{"formula": "Ti6VRh5", "sg": "Cmmm", "xc": "r2SCAN", "real part of the dielectric constant at a wavelength of 633 nm": -8.1, "imaginary permittivity ε″ at 633 nm": 27}
{"formula": "SrYPd2In4", "sg": "Amm2", "xc": "r2SCAN", "product of resistivity and electron mean free path along the least favourable axis [×10⁻¹⁶ Ω m²]": 19.6}
{"formula": "AgNiPd2O6", "sg": "C2/m", "xc": "r²SCAN+U", "net magnetic moment μ [μB per atom]": 0.1}
{"formula": "NbW3Mo4", "sg": "Pmmm", "xc": "r2SCAN", "width of the hyperbolic frequency range [eV]": 0.00, "average imaginary part of the interband relative permittivity (800–2500 nm)": 30}
{"formula": "Ag2Zn2Ga5", "sg": "P-1", "xc": "r2SCAN", "absorption cross section per particle volume (C_abs/V) for a small sphere immersed in water, 400 to 700 nm [μm²/μm³]": 7.2, "absorption cross section per particle volume (C_abs/V) for a small sphere immersed in water, 700 to 1350 nm [μm²/μm³]": 2.4}
{"formula": "Zr3NbC4", "sg": "R-3m", "xc": "r2SCAN", "average net Bader charge per Zr atom [e]": 1.99, "average net Bader charge per Nb atom [e]": 1.87, "average net Bader charge per C atom [e]": -1.96}
{"formula": "Mg3RuPd2Ga3", "sg": "P-62m", "xc": "r2SCAN", "product of resistivity and electron mean free path along the least favourable axis [×10⁻¹⁶ Ω m²]": 18.6}
{"formula": "C14H11N3O5", "sg": "P-1", "xc": "r²SCAN + SOC", "r2SCAN-calculated gap including spin-orbit effects [eV]": 2.09}
{"formula": "BaPt5Ge3", "sg": "Cmcm", "xc": "r2SCAN", "color coordinate L*": 76, "color coordinate a*": 0.00, "CIELAB b*": 3, "C*_ab": 3}
{"formula": "NaNpTe2O8", "sg": "P-1", "xc": "r2SCAN", "heat of formation [eV atom⁻¹]": -1.8}
{"formula": "Tl2Ag2TeS4", "sg": "C2/m", "xc": "r2SCAN", "volume per atom [Å3/atom]": 24}
{"formula": "ThPtAl", "sg": "P-62m", "xc": "r2SCAN", "DOS(E_F) (with SOC) [per eV per atom]": 0.26}
{"formula": "C6H12PN3S", "sg": "R3m", "xc": "r²SCAN+rVV10", "2p-projected electron count per C site in the occupied bands": 2.9, "barycentre of the filled part of the C 2p band referenced to the valence band edge E_v [eV]": -6.08, "1s-projected electron count per H site in the occupied bands": 0.7, "barycentre of the filled part of the H 1s band referenced to the valence band edge E_v [eV]": -6.02, "3p-projected electron count per P site in the occupied bands": 2.2, "barycentre of the filled part of the P 3p band referenced to the valence band edge E_v [eV]": -5.11}
{"formula": "Ce3Sb2N2", "sg": "C2/m", "xc": "r2SCAN", "heat of formation [eV atom⁻¹]": -1.4}
{"formula": "Li2MgRhO4", "sg": "P2/m", "xc": "r2SCAN", "450 nm reflectance [%]": 18, "550 nm reflectance [%]": 13, "633 nm reflectance [%]": 18, "650 nm reflectance [%]": 22}
{"formula": "Li6Nd(BO3)3", "sg": "P21/c", "xc": "r2SCAN", "heat of formation [eV atom⁻¹]": -2.6}
{"formula": "NaCu3MnS4", "sg": "P-43m", "xc": "r2SCAN", "zz component of the Na electric-field-gradient tensor in its principal axis system [×10²¹ V/m²]": 0.00, "zz component of the Cu electric-field-gradient tensor in its principal axis system [×10²¹ V/m²]": -1.27, "electric field gradient asymmetry η at the copper nucleus": 0.00, "modulus of the copper nuclear quadrupole coupling e²Qq/h [MHz]": 6.75, "highest Cu NQR frequency [MHz]": 3.37, "zz component of the Mn electric-field-gradient tensor in its principal axis system [×10²¹ V/m²]": 0.00}
{"formula": "Ac2ONF", "sg": "P3m1", "xc": "r2SCAN", "2p-projected electron count per N site in the occupied bands": 3.8, "barycentre of the filled part of the N 2p band referenced to the valence band edge E_v [eV]": -0.88, "2p-projected electron count per F site in the occupied bands": 5.5, "barycentre of the filled part of the F 2p band referenced to the valence band edge E_v [eV]": -5.54}
{"formula": "CaPt4Ge12", "sg": "Im-3", "xc": "r2SCAN", "single-crystal elastic constant C11 [GPa]": 156, "single-crystal elastic constant C12 [GPa]": 90.9, "single-crystal elastic constant C44 [GPa]": 6.6}
{"formula": "ZnRhF5", "sg": "C2/c", "xc": "r2SCAN", "ΔE(VB1–VB2) [eV]": 0.11}
{"formula": "Y3CTe2", "sg": "C2/c", "xc": "r²SCAN+rVV10", "DOS(E_F) (with SOC) [per eV per atom]": 0.38}
{"formula": "C20H12N6O2", "sg": "P21/c", "xc": "r²SCAN+rVV10", "2p-projected electron count per N site in the occupied bands": 3.4, "barycentre of the filled part of the N 2p band referenced to the valence band edge E_v [eV]": -3.58}
{"formula": "C18H22Br4Hg2S2", "sg": "P-1", "xc": "r²SCAN+rVV10", "volume per atom [Å3/atom]": 12, "measured": "volume 12.64 Å³/atom (293 K, diffraction)"}
{"formula": "VCrIr6", "sg": "P-6m2", "xc": "r2SCAN", "intraband plasma frequency [eV]": 4.25, "rms electron group velocity at E_F [×10⁵ m/s]": 4.06, "ρλ [×10⁻¹⁶ Ω m²]": 11.9, "lowest free-carrier plasma energy [eV]": 3.55, "highest plasma frequency ω_p in any direction [eV]": 4.56, "ρ_0λ along the best axis [×10⁻¹⁶ Ω m²]": 10.7}
{"formula": "Cu7Ag", "sg": "Cmmm", "xc": "r2SCAN", "average net Bader charge per Cu atom [e]": 0.02, "average net Bader charge per Ag atom [e]": -0.12}
{"formula": "Mn2Pd3O8", "sg": "C2/m", "xc": "r²SCAN+U", "max. atomic-sphere spin moment m_s [μB]": 4.00}
{"formula": "CrFeB2", "sg": "Amm2", "xc": "r2SCAN", "450 nm reflectance [%]": 48, "550 nm reflectance [%]": 54, "633 nm reflectance [%]": 55, "650 nm reflectance [%]": 55}
{"formula": "ZnNiFe4O8", "sg": "R3m", "xc": "r²SCAN+U", "electron effective mass [m_e]": 2.60}
{"formula": "Ag2MnSnCl6", "sg": "R-3", "case": "119Sn Mössbauer spectrum", "xc": "r²SCAN+rVV10", "Sn Mössbauer shift δ (w.r.t. CaSnO3 or SnO2) [mm/s]": 4.35, "tin quadrupole splitting Δ [mm/s]": 0.13, "zz component of the Sn electric-field-gradient tensor in its principal axis system [×10²¹ V/m²]": -1.54, "electric field gradient asymmetry η at the tin nucleus": 0.07}
{"formula": "Sr3InAlSn2", "sg": "Imm2", "xc": "r2SCAN", "Sr 4d contribution to N(E_F) in states per eV per Sr atom": 0.34, "In 5s contribution to N(E_F) in states per eV per In atom": 0.044, "In 5p contribution to N(E_F) in states per eV per In atom": 0.22, "Al 3p contribution to N(E_F) in states per eV per Al atom": 0.22, "Sn 5s contribution to N(E_F) in states per eV per Sn atom": 0.002, "Sn 5p contribution to N(E_F) in states per eV per Sn atom": 0.16}
{"formula": "CrCo2Zn", "sg": "P4/mmm", "xc": "r2SCAN", "450 nm reflectance [%]": 60, "550 nm reflectance [%]": 60, "633 nm reflectance [%]": 60, "650 nm reflectance [%]": 59}
{"formula": "ScPd2Zn", "sg": "I4/mmm", "xc": "r2SCAN", "average net Bader charge per Sc atom [e]": 1.62, "average net Bader charge per Pd atom [e]": -0.86, "average net Bader charge per Zn atom [e]": 0.10}